SrCrTeO6 (space group C2) by r2SCANh → band gap by r2SCANh 2.18 eV, excess of the least direct gap over the band gap by r2SCANh 0.00 eV
SrCaBi intermetallic (space group I4/mmm) by r2SCAN meta-GGA → formation energy -1.00 eV/atom
scandium titanium iron germanide (ScTiFe3Ge) (space group P6_3mc) by r2SCAN meta-GGA → largest atomic moment 2.34 μB, magnetisation 0.61 T, size of the spin polarisation at Fermi level 53 %
cadmium iridium selenide (CdIr2Se4) (space group Fd-3m), NM calculation by r2SCAN meta-GGA → formation energy -0.48 eV/atom
Ir3Se5Br (space group Cm) by r2SCAN+rVV10 → density 9.58 g/cm³, energy above competing phases 50 meV/atom, cohesive energy 4.55 eV/atom
SrCaPb intermetallic (space group P4/nmm) by r2SCAN meta-GGA → volume 39.9 Å³/atom; vs experiment: SrCaPb (Pnma): volume 35.84 Å³/atom (diffraction)
NaRa2OsO6 (space group P-3m1) by r2SCAN meta-GGA → volume 15.0 Å³/atom
cesium chromium molybdenum sulfide (Cs2CrMoS4) (space group C2) by r2SCAN meta-GGA → net magnetic moment 0.00 μB/atom
CsPSe4 (space group C2/m) by r2SCAN+rVV10 → density 3.30 g/cm³, energy above competing phases 55 meV/atom, cohesive energy 3.04 eV/atom
ZrMnAl2 intermetallic (space group P4/mmm), NM calculation by r2SCAN meta-GGA → volume 15.5 Å³/atom
TbMoO4Cl (space group C2/m) by r2SCAN meta-GGA → formation energy -2.75 eV/atom
cesium rubidium niobium oxide (CsRbNb2O6) (space group P-1) by r2SCAN meta-GGA → bulk modulus 29 GPa